Computed values

Crystal & Space group & Case & Functional & Remark & Result & experiment \\
\hline
Ca2CdI6 & C2/m & - & SevenNet-l3i5+D3(BJ) (machine-learned potential) & - & shear modulus (Hill average) 6.40 GPa; Young's modulus (Hill average) 16.69 GPa; Poisson's ratio (Hill average) 0.304 & - \\
La2OS2 & Ibam & - & DD-r2SCANH & - & calculated band gap 2.38 eV & - \\
aluminium vanadate & F-43m & - & PBEsol+U & - & calculated band gap 3.43 eV & - \\
KNa2Au3Sb2 & R-3m & - & r2SCAN & - & energy of formation -0.49 eV per atom & - \\
Y2Au2In & Cmmm & - & PBEsol & without LO-TO splitting & top optical phonon 158 cm⁻¹ & - \\
Al4NP2As & Pmm2 & -1% uniaxial strain along [001] & GFN1-xTB (tight binding) & - & volume 18.8 Å³ per atom & - \\
Sn3Cu2In & P-6m2 & - & PBEsol & - & volume 21.1 Å³ per atom & - \\
Cs2CoS2F & P-3m1 & uniaxial [0001] strain of +1.5% & LDA & - & energy relative to the unstrained cell 1.415 meV/atom; uniaxial stress, positive in tension 1.476 GPa & - \\
Li2BeSiTe4 & I-4 & - & PET-OMat-S (machine-learned potential) & without LO-TO splitting & top optical phonon 439 cm⁻¹ & - \\
zinc telluride & - & uniaxial [111] strain of +0.5% & rMS-RPBEl & - & energy relative to the unstrained cell 0.278 meV/atom; uniaxial stress, positive in tension 0.518 GPa & - \\
FeSi-type cobalt monosilicide & - & +2.4% strain along the [110] axis, no transverse cell relaxation & r2SCAN & without LO-TO splitting & top optical phonon 431 cm⁻¹ & unstrained CoSi (P213): highest zone-centre phonon = 420 cm⁻¹ (single crystal, infrared reflectivity) \\
MgCuSe2 & Cm & - & LAK & - & density of states within about 0.2 eV of the Fermi level 0.587 states/eV per atom & - \\